DFT results

| compound | space group | case | functional | remark | result | experiment |
|---|---|---|---|---|---|---|
| SnSi$_{3}$C$_{2}$Ge$_{2}$ | Pmm2, #25 | biaxially strained by +3% in the (001) plane, cell otherwise fixed | DFT-PBEsol | - | DOS within ~0.2 eV of E$_{F}$ 0.238 states/eV per atom; E$_{strain}$ 20.03 meV atom⁻¹; ⟨σ$_{∥}$⟩ (tension positive) 6.098 GPa | - |
| Pt$_{3}$TeSe$_{5}$ | P3m1, #156 | - | r2SCAN+D3(BJ) | - | DOS within ~0.2 eV of E$_{F}$ 0.281 states/eV per atom | - |
| Mn$_{2}$Fe$_{3}$Pt$_{3}$ | Pmm2, #25 | - | DFT-r2SCAN | - | DOS within ~0.2 eV of E$_{F}$ 0.685 states/eV per atom; spin polarization P close to the Fermi level -49.34 %; largest on-site spin moment 3.572 Bohr magnetons | - |
| ZrN | P6$_{3}$/mmc, #194 | - | WC | doubtful | DOS within ~0.2 eV of E$_{F}$ 0.310 states/eV per atom; mean carrier speed at the Fermi energy 5.739 10⁵ m/s | - |
| Fe2MnNiB4 | Pm | - | DFT (LDA) | - | DOS within ~0.2 eV of E$_{F}$ 0.581 states/eV per atom; spin polarization P close to the Fermi level -36.91 %; largest on-site spin moment 1.232 Bohr magnetons | - |
| VSnS$_{4}$ | P2/m, #10 | - | DFT (LDA) | - | DOS within ~0.2 eV of E$_{F}$ 0.512 states/eV per atom; spin polarization P close to the Fermi level 27.63 %; largest on-site spin moment 0.482 Bohr magnetons | - |
| Si$_{4}$CSn$_{3}$ | Pm, #6 | under 1 GPa pressure | r2SCAN+rVV10 | doubtful: the k-mesh, or the interpolation on it, may be too coarse | DOS within ~0.2 eV of E$_{F}$ 0.186 states/eV per atom | - |
| antiperovskite Mn$_{3}$GaC | - | - | DFT-r2SCAN | - | DOS within ~0.2 eV of E$_{F}$ 0.577 states/eV per atom; spin polarization P close to the Fermi level -20.39 %; largest on-site spin moment 2.970 Bohr magnetons | ordered moment = 1.8 μB (for Mn, neutron diffraction) |
| HfTiN$_{2}$ | P4/mmm, #123 | under 2 GPa pressure | DFT-PBEsol | - | DOS within ~0.2 eV of E$_{F}$ 0.389 states/eV per atom; mean carrier speed at the Fermi energy 7.692 10⁵ m/s | - |
| CoPt | Pm$\bar{3}$m, #221 | - | DFT-PBE | - | DOS within ~0.2 eV of E$_{F}$ 1.680 states/eV per atom; spin polarization P close to the Fermi level -88.39 %; largest on-site spin moment 2.038 Bohr magnetons | CoPt (P4/mmm): ordered moment = 1.7 μB (powder, for Co, neutron diffraction) |
| Hf$_{2}$W$_{2}$N$_{5}$ | C2/m, #12 | (001)-plane biaxial strain: +4.5% | optB88-vdW | - | DOS within ~0.2 eV of E$_{F}$ 0.253 states/eV per atom | - |
| CrNbO$_{4}$ | Cmmm, #65 | uniaxial strain ε = +2.25% along [010] | revPBE | - | DOS within ~0.2 eV of E$_{F}$ 0.160 states/eV per atom; spin polarization P close to the Fermi level 95.16 %; largest on-site spin moment 2.788 Bohr magnetons | - |
| LaNi2P2 | I4/mmm | +2% uniaxial strain along [110], other dimensions held | SCAN | doubtful: it relaxed to a cell whose proportions differ from the given one's by over 8% | DOS within ~0.2 eV of E$_{F}$ 0.582 states/eV per atom; E$_{strain}$ 4.106 meV atom⁻¹; applied uniaxial stress (σ > 0 for tension) 3.780 GPa | - |
| ScTaPb$_{2}$Ge$_{2}$ | C2, #5 | biaxially strained by +4.5% in the (100) plane, cell otherwise fixed | DFT-PBE | - | DOS within ~0.2 eV of E$_{F}$ 0.517 states/eV per atom; E$_{strain}$ 47.80 meV atom⁻¹; ⟨σ$_{∥}$⟩ (tension positive) 7.174 GPa | - |
| WV2S6 | - | sheet | DFT (LDA) | - | DOS within ~0.2 eV of E$_{F}$ 0.568 states/eV per atom; largest on-site spin moment 0.000 Bohr magnetons | - |
| YPt$_{2}$Ga$_{2}$ | I4/mmm, #139 | - | optB88-vdW | - | DOS within ~0.2 eV of E$_{F}$ 0.538 states/eV per atom | - |
| TiTa$_{2}$NbN$_{4}$ | R3m, #160 | under 8 GPa pressure | DFT-PBE | - | DOS within ~0.2 eV of E$_{F}$ 0.428 states/eV per atom | - |
| AlTa$_{3}$ | R$\bar{3}$m, #166 | - | DFT-PBEsol | - | DOS within ~0.2 eV of E$_{F}$ 0.837 states/eV per atom; mean carrier speed at the Fermi energy 4.421 10⁵ m/s | - |
| Heusler Co$_{2}$MnGa | Fm$\bar{3}$m, #225 | uniaxial strain ε = +1.5% along [110] | DFT-PBE | - | DOS within ~0.2 eV of E$_{F}$ 0.598 states/eV per atom; mean carrier speed at the Fermi energy 1.927 10⁵ m/s; spin polarization P close to the Fermi level 66.13 %; largest on-site spin moment 2.753 Bohr magnetons; E$_{strain}$ 1.792 meV atom⁻¹; applied uniaxial stress (σ > 0 for tension) 3.413 GPa | unstrained Co2MnGa (L21, Fm-3m): ordered moment = 3 μB (for Mn) |
| MgCu2 | I4/mmm | +3% uniaxial strain along [100], other dimensions held | PW91 | - | DOS within ~0.2 eV of E$_{F}$ 0.325 states/eV per atom; mean carrier speed at the Fermi energy 10.41 10⁵ m/s | - |
| PbGe | P6$_{3}$mc, #186 | (11$\bar{2}$0)-plane biaxial strain: -0.75% | rVV10 | - | DOS within ~0.2 eV of E$_{F}$ 0.233 states/eV per atom; mean carrier speed at the Fermi energy 4.853 10⁵ m/s; E$_{strain}$ 0.884 meV atom⁻¹; ⟨σ$_{∥}$⟩ (tension positive) -0.504 GPa | - |
| ZrVN2 | R-3m | at 2 GPa | DFT-PBEsol | - | DOS within ~0.2 eV of E$_{F}$ 0.480 states/eV per atom; mean carrier speed at the Fermi energy 4.552 10⁵ m/s | - |
| Pb$_{3}$CGe$_{2}$ | P3m1, #156 | - | LAK | - | DOS within ~0.2 eV of E$_{F}$ 0.232 states/eV per atom | - |
| W2ReS6 | - | 2D sheet | BLYP | - | DOS within ~0.2 eV of E$_{F}$ 0.388 states/eV per atom | - |
| Sr2Ga3Al5 | P2 | at 4 GPa | PBE+D3(BJ) | - | DOS within ~0.2 eV of E$_{F}$ 0.223 states/eV per atom | - |
| VSnSSe$_{3}$ | P3m1, #156 | - | PBE+D3(BJ) | - | DOS within ~0.2 eV of E$_{F}$ 0.339 states/eV per atom; spin polarization P close to the Fermi level 72.87 %; largest on-site spin moment 1.199 Bohr magnetons | - |
| delta-Al$_{3}$Ni$_{2}$ | - | - | DFT-PBE | - | DOS within ~0.2 eV of E$_{F}$ 0.266 states/eV per atom | - |
| NbO$_{2}$ | - | 2D sheet, uniaxial strain ε$_{xx}$ = +0.8%, x ∥ shortest lattice vector | PW91 | doubtful: the cells may differ in a second way, such as a distortion that only some of them made, so their differences needn't come from the stated change | DOS within ~0.2 eV of E$_{F}$ 0.682 states/eV per atom | - |
| WNbCo6 | P4/mmm | +1.2% biaxial strain in the (001) plane | DFT-r2SCAN | - | DOS within ~0.2 eV of E$_{F}$ 0.886 states/eV per atom; E$_{strain}$ 4.344 meV atom⁻¹; ⟨σ$_{∥}$⟩ (tension positive) 5.137 GPa | - |
| WNbS$_{2}$Te$_{2}$ | P$\bar{6}$m2, #187 | - | DFT (LDA) | - | DOS within ~0.2 eV of E$_{F}$ 0.662 states/eV per atom | - |
| Ni3SnPbS2 | R-3m | +3% biaxial strain in the (0001) plane | PBE+rVV10L | - | DOS within ~0.2 eV of E$_{F}$ 0.501 states/eV per atom | - |
| Ni$_{3}$ISn$_{2}$N | R3m, #160 | uniaxial strain ε = -0.5% along [1$\bar{1}$00] | DFT-PBEsol | - | DOS within ~0.2 eV of E$_{F}$ 0.466 states/eV per atom; E$_{strain}$ 0.068 meV atom⁻¹; applied uniaxial stress (σ > 0 for tension) -0.227 GPa | - |